SC16 GaAs (Pa-3)
functional: GFN1-xTB (tight binding)
volume per atom: 22.1 Å³ per atom
experiment: GaAs (F-43m): volume 22.59 Å³/atom (diffraction)

cubic Na3Bi, under 2 GPa
functional: r²SCAN
computed smallest direct gap: 0.538 eV
experiment: Na3Bi (P63/mmc): band gap 0.36 eV (film, 1 layer, 5 K, scanning tunnelling spectroscopy)

D023 ZrAl3 (I4/mmm), biaxial ε_∥ = +1%, (001) plane
functional: SevenNet-l3i5 (machine-learned potential)
volume per atom: 17.7 Å³ per atom
experiment: unstrained ZrAl3 (I4/mmm): volume 17.26 Å³/atom (diffraction)

YGa2AlN4 (Pm), biaxial ε_∥ = -2.4%, (001) plane
functional: DFT-LDA
longest Y–neighbour distance in the first coordination sphere: 2.266 Å
strain component in the direction normal to (001): 2.184 %

CeFeRuP2 (I-4m2)
functional: DFT-LDA
ΔE_f: -1.06 eV/atom

SiGe (P3m1), biaxial ε_∥ = -3%, (11-20) plane
functional: GFN1-xTB (tight binding)
volume per atom: 22.3 Å³ per atom

HfSi4C3Ge2 (R3m)
functional: r²SCAN+rVV10
DOS within ~0.2 eV of E_F: 0.283 states/eV per atom

MoW3S6Se2 (Cm), uniaxial strain ∥ [001]: +1.6%, transverse dimensions constant
functional: rev-vdW-DF2
hole effective mass (harmonic mean over directions): 0.672 m₀

Ta2Zr4CN5 (P3m1)
functional: r²SCAN
mass per unit volume: 9.223 g/cc
average distance from each atom to its closest neighbor: 2.274 Å
lattice constant a: 3.137 Å
lattice constant c: 17.09 Å
mean distance d_avg of the 6 nearest atoms from the Zr site: 2.338 Å

MnFe2CoNi8 (P4/mmm), -4.5% uniaxial strain along [001]
functional: PET-OMat-S (machine-learned potential)
volume per atom: 11.0 Å³ per atom

Ta3Mo (P2/m), using the W3Mo cell parameters
functional: r²SCAN
DOS within ~0.2 eV of E_F: 0.896 states/eV per atom

Pb6S5Se (P-3m1), (0001) biaxial strain, ε_∥ = +4.5%, ε_⊥ = 0
functional: GGA-PBE
hole effective mass (harmonic mean over directions): 0.191 m₀
elastic strain energy: 36.41 meV/atom
mean in-plane stress σ_∥ (positive = tensile): 4.334 GPa